DFT results

Q: What does PBEsol give for ordered Hf₀.₂₅Zr₀.₅Ti₀.₂₅O₂ [Pmm2]?
A: The lattice constant a is 3.523 Å, the lattice constant b is 3.524 Å, the lattice constant c is 10.30 Å, the density is 6.971 g/cm³ and the mean distance to the nearest neighbour is 2.021 Å.

Task: estimate the PBE result for Cd2Sn2S3Te [Pmmm] (at 3 GPa).
Answer: lattice constant a 4.022 Å, lattice constant b 5.842 Å, lattice constant c 8.044 Å, density 6.026 g/cm³, mean distance to the nearest neighbour 2.808 Å and shortest distance from Te to its first shell of neighbours 2.921 Å

Task: estimate the LDA result for PbRu₂SnO₆ [P4/mmm] (at p = 2 GPa).
Answer: lattice constant a 3.880 Å, lattice constant c 7.708 Å, density 8.931 g/cm³, mean distance to the nearest neighbour 2.090 Å, shortest distance from Pb to its first shell of neighbours 2.743 Å and longest distance from Pb to its first shell of neighbours 2.781 Å

Experimentally, Cd2Mn3O8 (C2/m) has a = 10.8, b = 5.8, c = 4.93 Å (powder X-ray diffraction, on the paper's own axes).
Task: estimate the LDA result for Cd₂Mn₃O₈ [C2/m] ((010) biaxial strain, ε = -1.5%).
Answer: lattice constant a 10.46 Å, lattice constant b 5.795 Å, lattice constant c 4.788 Å, density 6.277 g/cm³, mean distance to the nearest neighbour 1.895 Å and shortest distance from O to its first shell of neighbours 1.829 Å

Q: What does PBEsol give for ordered In₀.₅GaAl₀.₅O₃ [R3]?
A: The lattice constant a is 5.078 Å, the lattice constant c is 13.64 Å, the density is 6.169 g/cm³, the mean distance to the nearest neighbour is 1.936 Å, the shortest distance from In to its first shell of neighbours is 2.085 Å and the longest distance from In to its first shell of neighbours is 2.263 Å.

Q: What does PBE give for Tm₂Mn₃Zn₃Sn₃ [Amm2]?
A: The lattice constant a is 4.258 Å, the lattice constant b is 14.27 Å and the lattice constant c is 7.301 Å.

Q: What does PBE give for ordered Mg₀.₅Zn₀.₅O [R3̄m] ((0001) biaxial strain, ε = -0.8%)?
A: The lattice constant a is 3.017 Å, the lattice constant c is 14.88 Å, the density is 5.167 g/cm³, the mean distance to the nearest neighbour is 2.126 Å, the shortest distance from O to its first shell of neighbours is 2.113 Å and the longest distance from O to its first shell of neighbours is 2.164 Å.

Q: What does PBE give for ordered Ge₀.₄Si₀.₆ [R3m]?
A: The lattice constant a is 3.942 Å, the lattice constant c is 48.27 Å, the density is 3.521 g/cm³, the mean distance to the nearest neighbour is 2.398 Å, the shortest distance from Ge to its first shell of neighbours is 2.416 Å and the longest distance from Ge to its first shell of neighbours is 2.483 Å.

Task: estimate the PBEsol result for Y2PBrCl2 [Pmmm].
Answer: lattice constant a 5.387 Å, lattice constant b 5.474 Å, lattice constant c 5.474 Å, density 3.699 g/cm³ and mean distance to the nearest neighbour 2.708 Å

Q: What does PBE give for In₂GaAs₃ [P3m1]?
A: The lattice constant a is 4.276 Å, the lattice constant c is 10.49 Å, the density is 5.237 g/cm³ and the mean distance to the nearest neighbour is 2.583 Å.

Q: What does PBE+U give for CaCo₂Si₂O₈ [P1]?
A: The lattice constant a is 5.252 Å, the lattice constant b is 5.273 Å and the lattice constant c is 7.761 Å.

Task: estimate the PBE+D3(BJ) result for Sb4S3Te3 [C2/m] (-1.2% uniaxial strain along [001]).
Answer: lattice constant a 20.24 Å, lattice constant b 4.083 Å, lattice constant c 6.822 Å, density 5.710 g/cm³, mean distance to the nearest neighbour 2.765 Å and shortest distance from S to its first shell of neighbours 2.588 Å